Simulation summary

Calculations on an atomically thin sheet of Hf₂PtS₅Se (uniaxially strained in-plane by +2%, normal to a shortest lattice vector, remaining dimensions unchanged) with DFT (PBE) (remark: doubtful) yield an EA of 4.85 eV.
With DFT (r2SCAN), we obtain for GaVC2 [Cm] (+1.5% biaxial strain in the (001) plane) a theoretical minimum direct energy gap of 0.857 eV.
With DFT (r2SCAN), we obtain for cubic NaLiSiH₆ [F-43m] (+1% axial strain in the [111] direction) a volume per atom of 9.5 Å3/atom.
With rev-vdW-DF2, we obtain for cubic PtPdSi [F-43m] (remark: without LO-TO splitting) a maximum zone-center phonon frequency (no LO-TO splitting) of 322 cm-1.
With DFT (PBEsol), we obtain for trigonal AuCuSn₂ [P-3m1] a formation energy from the elements of -0.16 eV atom⁻¹.
With DFT (PBE), we obtain for orthorhombic RbRu₂Ge₂ [Fddd] (biaxially strained by +1% in the (100) plane) a unit-cell parameter a of 6.685 Å, a b of 10.74 Å, a unit-cell parameter c of 12.49 Å, a mass density of 6.414 g/cc, an average nearest-neighbour interatomic distance of 2.629 Å and a shortest Ru–X distance (X in the first shell) of 2.422 Å.
Calculations on rhombohedral IrCo [R-3m] (biaxially strained by -2.4% in the (0001) plane, cell otherwise fixed) with WC yield a magnetization M of 0.00 μB/atom.
With DFT (PBEsol), we obtain for orthorhombic Fe₄WTeO₁₂ [Cmmm] a mass density of 6.959 g/cc, an average nearest-neighbour interatomic distance of 1.882 Å, a unit-cell parameter a of 6.265 Å, a b of 6.346 Å, a unit-cell parameter c of 8.724 Å and a mean bond length between the W site and its 6 nearest neighbours of 1.925 Å.
With DFT (PBEsol), we obtain for monoclinic Ta₂O₅ [C2/m] (relaxed from C2/m) a formation energy from the elements of -2.77 eV atom⁻¹. In the lab, Ta2O5 (β, orthorhombic) shows a formation enthalpy of -2045.3 kJ/mol.
Calculations on trigonal WMoS₂Se₂ [P3m1] (biaxially strained by +0.5% in the (0001) plane) with optB88-vdW yield an electron effective mass m* of 0.54 m_0.
With DFT (PBE), we obtain for monoclinic Mg₂SnGeN₄ [Pc] (biaxially strained by +2% in the (001) plane, cell otherwise fixed) a harmonic average of the effective mass of holes over crystal directions of 0.467 m_0.
With AM05, we obtain for ScBa2BiO6 [Fm-3m] (P4/mmm order with 100% unlike pairs) (remark: doubtful) an electron effective mass m* of 0.53 m_0.
Calculations on orthorhombic TiPb₂NbO₆ [Pmm2] with DFT (PBEsol) yield a formation energy from the elements of -2.27 eV atom⁻¹.
With SevenNet-0 (machine-learned potential), we obtain for tetragonal Sn₂GeSi₅ [P-42m] a lowest q = 0 optical phonon frequency ν_opt (minus sign if imaginary) of 88.61 cm-1.
Calculations on wurtzite ZnS with DFT (PBEsol) (remark: without LO-TO splitting) yield a maximum zone-center phonon frequency (no LO-TO splitting) of 337 cm-1. Experimentally, ZnS (F-43m) has a highest zone-centre phonon of 276.9 cm⁻¹ (inelastic neutron scattering at room temperature).
With r2SCAN+rVV10, we obtain for monoclinic InSe (remark: without LO-TO splitting) a maximum zone-center phonon frequency (no LO-TO splitting) of 220 cm-1. As measured, InSe (gamma (layered), R3m) has a highest zone-centre phonon of 227 cm⁻¹ (Raman).
Calculations on orthorhombic Ti₆Co₃Al₇ [Pmm2] with DFT (PBE) yield a unit-cell parameter a of 3.785 Å, a b of 3.985 Å, a unit-cell parameter c of 15.63 Å, a mass density of 4.599 g/cc, an average nearest-neighbour interatomic distance of 2.655 Å and a shortest Al–X distance (X in the first shell) of 2.576 Å.
Calculations on orthorhombic TaTi₃Si₂Ge₂ [Pmmm] with DFT (PBE) yield a unit-cell parameter a of 3.653 Å, a b of 4.579 Å, a unit-cell parameter c of 7.536 Å, a mass density of 6.928 g/cc and an average nearest-neighbour interatomic distance of 2.616 Å.
Calculations on HfPtSi [F-43m] (+1% biaxial strain in the (110) plane) with MS2 yield a strain energy of 3.182 meV/atom and an average of the two in-plane principal stresses (tension taken as positive) of 2.826 GPa.
Calculations on an atomically thin sheet of SbScSe₂Te with DFT (PBEsol) yield a lowest q = 0 optical phonon frequency ν_opt (minus sign if imaginary) of 51.61 cm-1.
Calculations on RbZnVF6 [Imma] with PBE+U yield a volume per atom of 16.4 Å3/atom.
Calculations on tetragonal Ba₂NbSnO₆ [P4/mmm] with DFT (PBEsol) yield a mass density of 6.755 g/cc, an average nearest-neighbour interatomic distance of 2.212 Å, a unit-cell parameter a of 4.148 Å, a unit-cell parameter c of 8.318 Å and a mean bond length between the Ba site and its 12 nearest neighbours of 2.937 Å.
With DFT (PBEsol), we obtain for CrP [P63/mmc] a volume per atom of 11.9 Å3/atom. Experiment gives CrP (Pnma) a volume of 12.47 Å³/atom (diffraction).
Calculations on tetragonal CsKMnF₄ [P4/mmm] with DFT (r2SCAN) yield a magnetization M of 0.00 μB/atom.
With PBE+U, we obtain for hexagonal Zn₂FeGaO₅ [P6₃/mmc] a formation energy from the elements of -1.81 eV atom⁻¹.
Calculations on hexagonal InGaS₂ [P-6m2] with LDA+SOC yield an electron effective mass m* of 0.14 m_0.
With DFT (PBEsol), we obtain for zinc-blende BN (+1.5% axial strain in the [111] direction) a unit-cell parameter a of 3.620 Å, a mass density of 3.475 g/cc, an average nearest-neighbour interatomic distance of 1.562 Å, a shortest B–X distance (X in the first shell) of 1.562 Å, a first-shell B bond distance (max.) of 1.583 Å and an average lateral strain of -0.109 %. When unstrained BN (cubic, F-43m) is measured, a = 3.616 Å (300 K). When unstrained BN (cubic, zincblende, F-43m) is measured, the density is 3.48 g/cm³ (theoretical density).
Calculations on orthorhombic Ga₃AlP₃Sb [Amm2] with GFN1-xTB (tight binding) yield a θD^el of 335.3 K.
Calculations on tetragonal Sr₂PtTeO₆ [I4/m] with DFT (PBEsol) yield a formation energy from the elements of -1.73 eV atom⁻¹.
Calculations on cubic SnGe [F-43m] with DFT (PBEsol) (remark: doubtful) yield an electronic density of states near the Fermi level (within about 0.2 eV) of 0.068 states/eV per atom.
Calculations on orthorhombic Ga₃PAsSb [Imm2] (in the Al₃PAsSb lattice) with hybrid DFT (HSE06) yield a theoretical minimum direct energy gap of 1.007 eV.
Calculations on In2AlP2As [I-4m2] with DFT (PBE) yield an electron effective mass m* of 0.07 m_0.